## TiVN2 [P4/mmm], (110) surface, 10.3 Å film
PBEsol results
calculated band gap: 0.00 eV

## Mg$_{2}$SnPBr$_{3}$ [P4/mmm]
r2SCAN results
calculated band gap: 0.00 eV

## face-centered cubic ruthenium, (111)-oriented surface, 15.2 Å thick film
optB88-vdW results
calculated band gap: 0.00 eV
measured: bulk Ru (hexagonal, P63/mmc): band gap 0 eV (a metal, no gap)

## Zn$_{2}$GeSiN$_{4}$ [Pc]
PBEsol+D3 results
calculated band gap: 2.42 eV

## vacancy-ordered double perovskite cesium hexachlorostannate [Fm$\bar{3}$m], (111)-oriented surface, 17.9 Å thick film
r²SCAN+rVV10 results
calculated band gap: 3.28 eV
measured: bulk Cs2SnCl6 (cubic vacancy-ordered perovskite, Fm-3m): optical gap 4.4 eV (powder, optical absorption)

## In$_{2}$SeS [Pmn2$_{1}$]
PBEsol+D3 results
calculated band gap: 0.37 eV

## CsKS [F$\bar{4}$3m], (110)-oriented surface, 10.9 Å thick film
HSE06@PBE results
calculated band gap: 2.64 eV

## B2 RuAl [Pm-3m], (110) surface, 8.4 Å film
r2SCAN results
calculated band gap: 0.00 eV
measured: bulk RuAl (Pm-3m): band gap 0 eV (metallic, no gap)

## InGa$_{4}$As$_{5}$ [Imm2], (100)-oriented surface, 6.2 Å thick film
HSEsol results
calculated band gap: 0.92 eV
measured: Ga0.8In0.2As (alloy, F-43m): band gap 1.13 eV (film, 300 K, direct; epitaxial single crystal on (100) GaAs, n = 1e17-1e18 cm-3, electroreflectance)

## zinc telluride (ZnTe) [F$\bar{4}$3m], (110)-oriented surface, 4.4 Å thick film
HSE06 results
calculated band gap: 3.18 eV
measured: bulk ZnTe (F-43m): band gap 2.28 eV (298 K)

## Hf$_{2}$Zr$_{2}$S$_{5}$Se$_{3}$, freestanding sheet
r2SCAN results
calculated band gap: 0.92 eV

## SnGeSi$_{6}$O$_{16}$ [C2]
PBE+D3(BJ) results
calculated band gap: 4.02 eV

## Ga$_{8}$TeSe$_{3}$S$_{4}$, freestanding sheet
HSE06 results
calculated band gap: 2.82 eV

## thorite (thorium silicate)
LDA results
calculated band gap: 5.03 eV

## CaZn$_{2}$P$_{2}$ [P$\bar{3}$m1]
HSE06 results
calculated band gap: 1.52 eV

## 4H-tin disulfide, freestanding sheet, 1-layer
PBE+D3 results
calculated band gap: 1.56 eV
measured: bulk SnS2 (4-layer polytype, P63mc): band gap 2.22 eV (optical absorption)